BaCaZn$_{2}$In$_{2}$ (space group P$\bar{3}$m1) by PBEsol → electronic DOS in a window of about ±0.2 eV centered on the Fermi energy 0.429 states/eV per atom, shear modulus (VRH average) 29.40 GPa, Hill-averaged Young's modulus 71.45 GPa, elastic modulus C$_{11}$ 102.8 GPa, elastic modulus C$_{12}$ 25.19 GPa, elastic modulus C$_{13}$ 17.98 GPa
γ′-Ni3Al (space group Pm-3m), +3.6% biaxial strain in the (110) plane by HISS → electronic DOS in a window of about ±0.2 eV centered on the Fermi energy 0.244 states/eV per atom, degree of spin polarisation around E$_{F}$ 16.92 %, largest atomic spin magnetic moment 0.607 μB, total energy per atom referenced to zero strain 29.91 meV per atom, half-trace of the in-plane stress tensor (compression negative) 10.97 GPa [experimental value: unstrained Ni3Al (cubic Cu3Au type (L1_2), Pm-3m): ordered moment 0.075 μB (for Ni, magnetisation)]
Ba$_{2}$ScHfO$_{6}$ (space group Fm$\bar{3}$m) by HISS → electronic DOS in a window of about ±0.2 eV centered on the Fermi energy 0.527 states/eV per atom
Mo$_{3}$PtGeSi$_{3}$ (space group P4mm), on the lattice of Ru3PtGeSi3 by r2SCAN → electronic DOS in a window of about ±0.2 eV centered on the Fermi energy 0.668 states/eV per atom
Sc4Zn3Mg (space group R-3m), on the lattice of Sc4Zn3Al by HSE06 → electronic DOS in a window of about ±0.2 eV centered on the Fermi energy 0.523 states/eV per atom
Cs$_{2}$HgI (space group Cmcm) by BEEF-vdW (remark: doubtful) → electronic DOS in a window of about ±0.2 eV centered on the Fermi energy 0.522 states/eV per atom
cobalt disilicide (space group I4/mcm) by WC → electronic DOS in a window of about ±0.2 eV centered on the Fermi energy 0.341 states/eV per atom
WMo$_{8}$ (space group I4/mmm), +3.6% biaxial strain in the (100) plane by HSE06 → electronic DOS in a window of about ±0.2 eV centered on the Fermi energy 0.448 states/eV per atom, total energy per atom referenced to zero strain 71.13 meV per atom, half-trace of the in-plane stress tensor (compression negative) 19.23 GPa
cubic Laves phase TaCr$_{2}$, +2.25% biaxial strain in the (111) plane by optB88-vdW → electronic DOS in a window of about ±0.2 eV centered on the Fermi energy 1.060 states/eV per atom, total energy per atom referenced to zero strain 12.84 meV per atom, half-trace of the in-plane stress tensor (compression negative) 6.617 GPa
SrNiSiN (space group P4/nmm) by OFR2 → electronic DOS in a window of about ±0.2 eV centered on the Fermi energy 0.359 states/eV per atom
TiTaS3Se (space group P3m1) by r2SCAN+rVV10 → electronic DOS in a window of about ±0.2 eV centered on the Fermi energy 0.399 states/eV per atom
MnHfN$_{2}$ (space group P3m1) by SCAN+rVV10 (remark: doubtful: a missing or small moment may come from starting with too little spin, or none) → electronic DOS in a window of about ±0.2 eV centered on the Fermi energy 0.491 states/eV per atom, mean carrier speed at the Fermi energy 3.470 10⁵ m/s
ZrIr2Zn (space group Fm-3m) by LDA → electronic DOS in a window of about ±0.2 eV centered on the Fermi energy 0.125 states/eV per atom
VNi$_{2}$Ag (space group P4/mmm) by r2SCAN → electronic DOS in a window of about ±0.2 eV centered on the Fermi energy 0.938 states/eV per atom
TiPdAl (space group P6$_{3}$/mmc) by vdW-DF3-opt1 → electronic DOS in a window of about ±0.2 eV centered on the Fermi energy 0.718 states/eV per atom
Si$_{2}$CGe (space group P3m1), +1.6% biaxial strain in the (0001) plane by HSEsol+SOC → electronic DOS in a window of about ±0.2 eV centered on the Fermi energy 0.124 states/eV per atom